Calculated properties

* As2GaIn3P2 [Cm], (010) plane strained biaxially by -1.6%: MACE-MPA-0 (machine-learned potential) cell volume per atom 26 A^3/atom
* TiRuO4 (titanium ruthenium oxide) [P2_1/c], external pressure of 5 GPa: MACE-MPA-0 (machine-learned potential) cell volume per atom 10 A^3/atom
* SnGe [C2/m], +2.25% biaxial strain in the (001) plane: PET-OMAD-S (machine-learned potential) cell volume per atom 23 A^3/atom
* α-quartz germanium oxide, (11-20) plane strained biaxially by +0.75%: CHGNet 0.3.0 (machine-learned potential) cell volume per atom 15 A^3/atom; vs measured: unstrained GeO2 (P3221): volume = 13.53 Å³/atom (diffraction)
* 3R-molybdenum(IV) sulfide, (0001) plane strained biaxially by +0.75%: GFN1-xTB (tight binding) (remark: doubtful: it relaxed to a cell whose proportions differ from the given one's by over 8%) cell volume per atom 18 A^3/atom; vs measured: unstrained MoS2 (R3m): volume = 17.68 Å³/atom (diffraction)
* ordered Ga0.75Al0.25As [P3m1], (0001) plane strained biaxially by +0.5%: PBEsol cell volume per atom 23 A^3/atom
* TaNb2N3 [C2/m]: r2SCAN cell volume per atom 11 A^3/atom
* GeSiW [Cm], uniaxially strained by +3% along [010]: LDA cell volume per atom 14 A^3/atom